Computed values

Ga2MnTi (Cmmm) (+2.25% biaxial strain in the (001) plane) was studied in r2SCAN, where its magnetization M equals 0.73 μB per atom. Within r2SCAN, delta-CuTi (+1.2% uniaxial strain along [100]) (remark: without LO-TO splitting) is found to have a highest optical phonon frequency at Γ of 241 cm^-1. Within PET-MAD-S 1.6+D3(BJ) (machine-learned potential), O3-NaScO2 (R-3m) (+2.4% uniaxial strain along [0001]) is found to have a softest optical mode frequency at q = 0 (negative if unstable) of 167.2 cm^-1. TiHfCN (R3m) was studied in PBEsol, where its electronic DOS in a window of about ±0.2 eV centered on the Fermi energy equals 0.297 states/eV per atom and its avg. Fermi velocity v_F equals 6.659 10⁵ m/s. low quartz (silica) (+3% uniaxial strain along [0001]) was studied in GW (G0W0 from PBEsol), where its theoretical E_g equals 8.64 eV. Experimentally, unstrained SiO2 (hexagonal, P3121) has a band gap of 8.9 eV (direct). HgZn3S3Te (Cm) (+1.5% uniaxial strain along [001]) was studied in r2SCAN, where its atomic volume equals 23.3 Å^3/atom. Within LDA, a 2D slab of Ga2SeTe is found to have a ΔH_f of -0.40 eV atom⁻¹. Within PBE0, Pb4S3Se (R-3m) is found to have a theoretical E_g of 1.51 eV. rutile nickel fluoride (-1.6% biaxial strain in the (001) plane) was studied in MACE-MPA-0 (machine-learned potential), where its strain energy E_s equals 2.577 meV per atom and its mean in-plane stress (negative in compression) equals -2.253 GPa. rutile tin dioxide was studied in PBE, where its atomic volume equals 12.6 Å^3/atom. In the lab, it shows a volume of 11.91 Å³/atom (diffraction). Within PBEsol, CoMnNa2O4 (I-4m2) is found to have a largest atomic spin magnetic moment of 3.244 μ_B. Within PBE, Au3Cu3Sn2 (Amm2) is found to have a theoretical E_g of 0.00 eV.